First-principles data

SiPS₂ (No. 10), start: r²SCAN by GW (G0W0@r2SCAN) → calculated electronic band gap 2.7 eV
orthorhombic ZnGeN₂ (No. 33) by HSE06 → calculated electronic band gap 3.2 eV [measured: band gap 3.2 eV (powder, diffuse reflectance at room temperature)]
TlAuI₂ (No. 166) by HSE06 → calculated electronic band gap 3.6 eV
LaTh₂PS₄ (No. 19) by r2SCAN+rVV10 → calculated electronic band gap 1.0 eV
BiCd₂O₂(AsO₄) (No. 36) by HSE06 → calculated electronic band gap 3.7 eV
KNaCuAs (No. 51) by r²SCAN → calculated electronic band gap 0.8 eV
KNbS₂ (No. 187) by HSE06 → calculated electronic band gap 1.3 eV
Ra₃CuBeO₅ (No. 11) by r²SCAN → calculated electronic band gap 1.1 eV
RbAu (No. 109) by PBE → calculated electronic band gap 2.1 eV
Ca₃InAs₃ (No. 62) by HSE06 → calculated electronic band gap 1.4 eV
Hf2N2Se (P-3m1) by HSE06 → calculated electronic band gap 1.4 eV
Cs₃TaS₄ (No. 217) by HSE06 → calculated electronic band gap 3.7 eV
Li₂YScO₄ (No. 11) by HSE06 → calculated electronic band gap 6.1 eV
CsCuF₆ (No. 166) by HSE06 → calculated electronic band gap 2.9 eV
YAg₂BiSe₄ (No. 166) by HSE06 → calculated electronic band gap 1.1 eV
TaOF₃ (No. 71) by r2SCAN+rVV10 → calculated electronic band gap 3.4 eV
Mn₃RuH (No. 63) by r²SCAN → calculated electronic band gap 0.0 eV
Tl₄Ge₃Br₁₂ (No. 139) by HSEsol → calculated electronic band gap 0.0 eV
LiSrAs (No. 187) by HSEsol → calculated electronic band gap 1.2 eV
NaBaAlF₆ (No. 216) by HSE06 → calculated electronic band gap 9.6 eV
CoMn₂OsO₆ (No. 1) by r2SCAN+U → calculated electronic band gap 0.9 eV
MgBe2O3 (Cmc21) by r²SCAN → calculated electronic band gap 6.2 eV
stannite Cu2CdSnSe4 (I-42m) by r²SCAN → calculated electronic band gap 0.0 eV [measured: band gap 0.89 eV (tetragonal)]
TlFeBr₃ (No. 71) by r²SCAN → calculated electronic band gap 0.6 eV
BeAlF₅ (No. 82) by an optimally tuned hybrid → calculated electronic band gap 14.7 eV
V3Fe2RuSb3 (Imm2) by HSE06 → calculated electronic band gap 0.0 eV
Pd₃Ga (No. 63) by PBE → calculated electronic band gap 0.0 eV
HgHfN₂ (No. 166) by r2SCAN+rVV10 → calculated electronic band gap 0.9 eV
TaSbO3 (C2/m) by r2SCAN+D4 → calculated electronic band gap 0.9 eV
Li₃Hg (No. 217) by r²SCAN → calculated electronic band gap 0.0 eV
Sr₃CaSiI₄ (No. 12) by HSE06 → calculated electronic band gap 0.8 eV
K₃TiPt₄ (No. 217) by r²SCAN → calculated electronic band gap 0.0 eV